DFT results

We ran DFT-HSE06 on H substituting for O (next to 1 In and 2 Ta) in wolframite InTaO4 in P2/c (12.5% H) and found that its calculated widest gap near the Fermi level is 4.227 eV and its calculated gap between filled and empty levels is 0.000 eV. When Hf3Rh2NiInAl2 in Cm, No. 8 is calculated with DFT-HSE06, the density of states within about 0.4 eV of the Fermi level is 0.353 states/eV per atom. When Cu$_{4}$Ag$_{3}$Pt in Pmm2, No. 25 is calculated with DFT-r2SCAN, the density of states within about 0.4 eV of the Fermi level is 0.252 states/eV per atom. When the (010) surface of Cu2ZnSiSSe3 in Cm (3.8 Å film) is calculated with HSEsol, the calculated band gap is 2.9 eV. We ran DFT-HSE06 on Cu$_{2}$Ti$_{3}$O(001) in P4$_{1}$32, No. 213 (5.0 Å thick film) and found that its work function is 3.8 eV. When SrSbO$_{2}$Cl(010) in P2$_{1}$/m, No. 11 (8.3 Å thick film) is calculated with HSEsol, the ionization energy is 6.1 eV. We ran DFT-r2SCAN on CsCdZn3As3 in Pmm2 and found that its lattice constant a is 4.234 Å, its lattice constant b is 4.310 Å and its lattice constant c is 10.78 Å. When In$_{4}$ClI$_{3}$ in Cmmm, No. 65 is calculated with DFT-HSE06, the calculated widest gap near the Fermi level is 1.704 eV and the calculated gap between filled and empty levels is 1.704 eV. We ran sX-LDA on Mg$_{2}$Si(100) in P4/nmm, No. 129 (6.2 Å thick film) and found that its calculated band gap is 0.0 eV. In the lab, bulk Mg2Si (Fm-3m) shows a band gap of 0.77 eV (extrapolated to 0 K). When TaW2Al in Immm is calculated with DFT-HSE06 (remark: doubtful: it relaxed to a cell whose proportions differ from the given one's by over 8%), the calculated band gap is 0.0 eV. We ran r²SCAN+D3(BJ) on Bi substituting for Zr (next to 2 S and 4 Se) in HfZr3S3Se5 in Cm (1 in 6) and found that its lattice constant a is 25.22 Å, its lattice constant b is 3.775 Å, its lattice constant c is 6.520 Å, its mean distance from the doped site to its 6 nearest neighbours is 2.778 Å and its change in volume per atom is 2.384 %. When BiRhSe(001) in P2$_{1}$3, No. 198 (9.4 Å thick film) is calculated with DFT-HSE06, the ionization energy is 4.8 eV. When Al substituting for Pt (site 2 of 2) in FePt3 in P4/mmm (1 in 24) is calculated with DFT-r2SCAN, the lattice constant a is 3.913 Å, the lattice constant c is 3.816 Å, the mean distance from the doped site to its 12 nearest neighbours is 2.722 Å and the change in volume per atom is -0.286 %. When fcc Pt(311) (5.9 Å thick film) is calculated with r²SCAN+SOC, the density of states within about 0.2 eV of the Fermi level is 1.088 states/eV per atom. When Ga$_{2}$In$_{2}$Mg$_{7}$(100) in C2/m, No. 12 (10.3 Å thick film) is calculated with DFT-HSE06, the work function is 3.7 eV. We ran r²SCAN+D3(BJ) on the $\mathrm{Cr_{Mo}}$ defect (site 1 of 2) in V$_{2}$Mo$_{2}$S$_{7}$Se in P3m1, No. 156 (1 of 6 replaced) and found that its density of states within about 0.4 eV of the Fermi level is 0.154 states/eV per atom, its spin polarisation near the Fermi level is -42.31 %, its net spin moment of the cell is 5.972 μB and its largest spin moment on one atom is 1.528 μB. When Zr$_{8}$CN$_{2}$ in C2/m, No. 12 is calculated with r²SCAN+D3(BJ), the density of states within about 0.4 eV of the Fermi level is 0.598 states/eV per atom. When V$_{2}$Sn$_{2}$PtSe$_{10}$ in Cm, No. 8 is calculated with r²SCAN+rVV10, the mean spacing of the layers is 5.771 Å. When BiSb$_{3}$Se$_{6}$(100) in P2$_{1}$/m, No. 11 (11.4 Å thick film) is calculated with DFT-PBEsol, the electron affinity is 4.5 eV. When Mo$_{2}$Nb$_{2}$CN$_{3}$(110) in P2/m, No. 10 (12.7 Å thick film) is calculated with r²SCAN+rVV10, the density of states within about 0.2 eV of the Fermi level is 0.453 states/eV per atom. We ran DFT-r2SCAN on a two-dimensional crystal of InSbSSe$_{2}$ (remark: doubtful) and found that its electron affinity is 4.4 eV. When Co substituting for Pd in PdAg5 in Cmmm (1 in 6) is calculated with DFT-PBEsol (remark: doubtful), the substitution energy is 1.7 eV. We ran HISS on Sn$_{4}$Ge$_{11}$Si in P3m1, No. 156 and found that its density of states within about 0.4 eV of the Fermi level is 0.057 states/eV per atom. We ran rev-vdW-DF2 on BN in P-6m2, No. 187 and found that its elastic constant C44 is 6.17 GPa and its Poisson's ratio (Hill average) is 0.221. In the lab, BN (cubic, F-43m) shows a Poisson's ratio of 0.12 (polycrystal, 298 K). We ran rev-vdW-DF2 on TiHfN$_{2}$(11-20) in P6$_{3}$/mmc, No. 194 (7.7 Å thick film) (remark: doubtful: it includes the strain energy of another functional's geometry) and found that its surface energy is 3.0 J/m2. When Sn$_{7}$SiGe$_{8}$ in P1, No. 1 is calculated with N12, the calculated gap between filled and empty levels is 0.000 eV. We ran DSH on Ta$_{2}$O$_{5}$ in Cmmm, No. 65 and found that its calculated widest gap near the Fermi level is 4.299 eV and its calculated gap between filled and empty levels is 4.299 eV. When Ta2O5 (phase not stated) is measured, the band gap is 4.0 eV (approximate). When Ti$_{4}$SiC$_{2}$S(11-20) in P-6m2, No. 187 (6.2 Å thick film) is calculated with r²SCAN+D3(BJ)-ATM, the density of states within about 0.2 eV of the Fermi level is 0.648 states/eV per atom. When the neutral $\mathrm{V_{Ga}}$ defect (site 3 of 4) in Ga$_{4}$In$_{2}$PAs$_{5}$ in Cm, No. 8 (36-atom host supercell) is calculated with DFT-r2SCAN, the calculated widest gap near the Fermi level is 0.747 eV and the calculated gap between filled and empty levels is 0.000 eV. We ran optB88-vdW on GaAu$_{5}$Sc$_{6}$(010) in Cmmm, No. 65 (14.3 Å thick film) (remark: doubtful: it includes the strain energy of another functional's geometry) and found that its surface energy is 1.4 J/m2. We ran DFT-r2SCAN on Al$_{4}$Pt$_{2}$Mn in R-3m, No. 166 (remark: doubtful) and found that its energy of formation is -0.9 eV/atom. We ran DFT-HSE06 on Pd$_{2}$Ta(001) in I4/mmm, No. 139 (16.7 Å thick film) and found that its calculated band gap is 0.0 eV.